Calculated properties

| compound | space group | measured | functional | incompressibility [GPa] |
|---|---|---|---|---|
| PdNiY₂ | P2₁/m, monoclinic | - | DFT-r2SCAN | 84 |
| AlPtCu₂ | I4̄m2, tetragonal | - | DFT-r2SCAN | 184 |
| Fe4SnSb12 | Im-3 | - | DFT-r2SCAN | 72 |
| CuFeZrSc | F4̄3m, cubic | - | DFT-r2SCAN | 102 |
| V4Mo3Ru | P4/mmm | - | DFT-r2SCAN | 249 |
| CuNiP | P4/nmm, tetragonal | - | DFT-r2SCAN | 157 |
| Ti4Ir3Zn | Fmmm | - | DFT-r2SCAN | 207 |
| AgPt₂IrBa₈ | P2/m, monoclinic | - | DFT-r2SCAN | 22 |
| CaSr₁₄Ba | P4/mmm, tetragonal | - | DFT-r2SCAN | 10 |
| Pd₅MgTe | P4/mmm, tetragonal | - | DFT-r2SCAN | 135 |
| AgCuRb₄As₂ | C2/m, monoclinic | - | r2SCAN+rVV10 | 22 |
| GaCuYCa | F4̄3m, cubic | - | DFT-r2SCAN | 59 |
| RhBiO₃ | Cmcm, orthorhombic | - | DFT-r2SCAN | 152 |
| Pt₅YGe | P4/mmm, tetragonal | - | DFT-r2SCAN | 193 |
| CuRhMg₄ | P4/mmm, tetragonal | - | DFT-r2SCAN | 67 |
| Pt6Ge5 | P21/m | - | DFT-r2SCAN | 165 |
| Ti2SbSe2 | R-3m | - | r2SCAN+rVV10 | 42 |
| MgHgSe2 | R3m | - | r2SCAN+rVV10 | 51 |
| Pd₃LaSi₂ | C2/m, monoclinic | - | DFT-r2SCAN | 133 |
| MgCdZn2Se4 | I-42m | - | r2SCAN+rVV10 | 59 |
| orthorhombic CaTiO3 | Pnma | bulk modulus 175 GPa (ultrasonic interferometry) | DFT-r2SCAN | 191 |
| antifluorite dicalcium stannide | - | - | DFT-r2SCAN | 33 |
| VHfF₆ | Fm3̄m, cubic | - | r2SCAN+U | 83 |
| Mo₄Ta₃Hf | P4/mmm, tetragonal | - | DFT-r2SCAN | 218 |
| Ti₂N (dititanium nitride) | P3̄1m, trigonal | - | DFT-r2SCAN | 212 |
| MnZr₆As₂ | P6̄2m, hexagonal | - | DFT-r2SCAN | 115 |
| GaZn₃Pt₄Sr₂ | P4̄m2, tetragonal | - | DFT-r2SCAN | 102 |
| Na₂AlO₄H₄Cl | P4/nmm, tetragonal | - | DFT-r2SCAN | 35 |
| C₁₁H₁₁NOS₂ | P1̄, triclinic | - | r2SCAN+rVV10 | 13 |
| Zn₂Ni₆N | P4/mmm, tetragonal | - | DFT-r2SCAN | 199 |
| Al₄Mg₂Ca₃ | C2/m, monoclinic | - | DFT-r2SCAN | 43 |
| Ni₂Ge₃O₈ | C2/m, monoclinic | - | r2SCAN+U | 169 |